First-principles data

Au2AgZn4 (R-3m, rhombohedral), (0001) face, 6.9 Å film
functional: HSE12s
remark: doubtful
WF: 3.98 eV

Sc3ZnO (P63/m, hexagonal), neutral C interstitial (C_i), 30-atom cell, from the pure elements
functional: optB88-vdW
remark: doubtful: it includes the strain energy of another functional's geometry
energy of formation: -0.37 eV

Cd5HgS3Se3 (Cm, monoclinic)
functional: HSE06 hybrid DFT
lattice constant a: 15.72 angstrom
unit-cell parameter b: 4.262 angstrom
length of lattice vector c: 10.13 angstrom

beta-tellurium trioxide, Te-site Ti (Ti_Te), 1 in 8
functional: mBJ
computed maximum gap around the Fermi energy: 2.005 eV
computed occupied-unoccupied gap: 0.036 eV
experiment: undoped TeO3 (VF3-type rhombohedral (phase I, beta-TeO3), R-3c): band gap 3.25 eV (powder)